DFT results

C2HfTi (P-6m2) by DFT-PBE → density of states N(E) averaged over approximately EF ± 0.4 eV 0.147 states/eV per atom
In2GaAsPSb (Pm), 1 + 1 superlattice by DFT-PBEsol → mass per unit volume 5.321 g/cm^3, average nearest-neighbor distance 2.538 Å, lattice constant a 7.356 Å, b lattice parameter 4.256 Å, cell parameter along the c axis 10.51 Å, cell angle beta (conventional cell) 90.07 °
L12 Fe3Pt by DFT (LDA) → density of states N(E) averaged over approximately EF ± 0.4 eV 1.468 states/eV per atom, spin polarization around the Fermi energy -7.00 %, highest spin moment of any atom 2.403 Bohr magnetons [observed: ordered moment = 2.7 μB (for Fe)]
HfSe2, sheet, two layers, parallel, Se over Se by PET-OMat-S+D3(BJ) (machine-learned potential) → bilayer E_bind per unit area 0.247 J/m^2
half-Heusler BiDyPt by DFT-r2SCAN → highest spin moment of any atom 4.725 Bohr magnetons
Cl8HfZr (P2), superlattice, 1/1 stacking by r2SCAN+D3(BJ) → ΔEf -2.15 eV per atom
BiNaTe2 (I41/amd) by AM05 (remark: doubtful) → reciprocal of the direction-averaged inverse hole effective mass 0.675 m_0
CsHf2LaO6 (Amm2) by HSE06@PBE → computed band-gap energy 5.34 eV
Au3CuSb4 (P2/m) by DFT-r2SCAN → ΔEf 0.01 eV per atom
O6Sr2TiZr (Pmm2) by DFT-r2SCAN → ΔEf -3.49 eV per atom
BiSSbTe2, free-standing 2D crystal by r2SCAN+D3(BJ) → ΔEf -0.14 eV per atom
SeTeW, free-standing 2D crystal by BLYP → computed lowest direct bandgap 1.495 eV
TeO3 (R-3c) by DFT-r2SCAN (remark: doubtful: it includes the strain energy of another functional's geometry) → ΔEf -0.93 eV per atom [observed: formation enthalpy = -83.6 kcal/mol]
In3GaTeSeS2 (P3m1), 1 + 1 superlattice by PET-OMat-S+D3(BJ) (machine-learned potential) → C44 10.06 GPa, highest zone-center phonon frequency of the computed cell 271.5 cm-1, Poisson's ratio νH in the Hill approximation 0.268
CdMg2Te4Zn (P-4m2), superlattice, 3/3 stacking by PBEsol+SOC → computed band-gap energy 1.14 eV
NbW2 (Fmmm) by PW91 → density of states N(E) averaged over approximately EF ± 0.4 eV 0.476 states/eV per atom